Calculations on orthorhombic FeSnGe [Ima2] (spin polarization neglected) with PBE yield an energy difference E − E(FM start) of 205.1 meV per Fe atom.

Calculations on monoclinic Ge3Si [C2/m] ((100) in-plane biaxial strain of +1.6%, no out-of-plane cell relaxation) with Tersoff (force field) (remark: without LO-TO splitting) yield a maximum zone-center phonon frequency (no LO-TO splitting) of 461 cm^-1.

Calculations on tetrataenite (FeNi) (at 5 GPa) with PBEsol yield a magnetic moment per atom of 1.6 μB/atom. Experiment gives Fe0.5Ni0.5 (alloy, Fm-3m) at ambient pressure a saturation moment per atom of 1.65 μB (magnetisation).

With PET-OMat-S (machine-learned potential), we obtain for tetragonal Cu3AsSe4 [I-42m] (+1.5% uniaxial strain parallel to [001]) a strain energy Es of 0.615 meV per atom and a uniaxial stress σ (positive in tension) of 0.600 GPa.

Calculations on rhombohedral Sn3Zr3N8 [R-3m] with PBEsol yield an electron effective mass m* of 0.52 mₑ.

With PBE, we obtain for tetragonal FeMnLi2O4 [I-4m2] (-1% uniaxial strain parallel to [110]) a lattice constant a of 4.056 Å, a lattice parameter c of 8.661 Å, a calculated density of 4.397 g/cm³, a ⟨dNN⟩ of 2.001 Å, a minimum first-shell coordination distance d_min of Li of 2.030 Å and a longest Li–neighbour distance in the first coordination sphere of 2.240 Å.

Calculations on orthorhombic SnAl2O5 [Cmcm] (+1.6% (001) biaxial strain) with MACE-MPA-0 (machine-learned potential) yield a strain energy Es of 4.950 meV per atom and an avg. in-plane stress (+ = tension) of 4.302 GPa.

With r2SCAN, we obtain for tetragonal Ti2SnPb3O9 [P4/mmm] an electron effective mass m* of 0.74 mₑ.

With PET-MAD-S 1.6 (machine-learned potential), we obtain for monoclinic Mo2W2BP [P2_1] an atomic volume of 14 Å^3/atom.

Calculations on a sheet of tin diselenide (+1.5% in-plane biaxial strain) with PBE yield a wavenumber of the lowest-lying optical phonon at the Brillouin zone centre (negative if imaginary) of 104.0 cm^-1.

Calculations on rhombohedral SnV2CdO6 [R3] with PBEsol yield a calculated density of 5.887 g/cm³, a ⟨dNN⟩ of 1.940 Å, a lattice constant a of 5.117 Å, a lattice parameter c of 16.01 Å and an average of the 6 shortest interatomic distances from the V site of 1.937 Å.

Calculations on orthorhombic Fe2RbF7 [Cmmm] with PBE+U yield a largest atomic spin magnetic moment of 4.410 μ_B.

Calculations on trigonal CrLiAsBr [P3m1] with PBEsol+U yield a wavenumber of the lowest-lying optical phonon at the Brillouin zone centre (negative if imaginary) of 89.54 cm^-1.

Calculations on cubic perovskite NbSrO3 (-2% uniaxial strain parallel to [001]) with PBEsol yield a N(E) within ~0.2 eV of EF of 0.230 states/eV per atom, a strain energy Es of 6.054 meV per atom and a uniaxial stress σ (positive in tension) of -7.467 GPa.

Calculations on rhombohedral Sc3YSb4 [R-3m] with PET-OMAD-S (machine-learned potential) yield a heat of formation of -1.0 eV per atom.

Calculations on trigonal HgCd2S2Te [P3m1] with PBEsol yield a lattice constant a of 4.272 Å, a lattice parameter c of 10.53 Å, a calculated density of 6.157 g/cm³ and a ⟨dNN⟩ of 2.575 Å.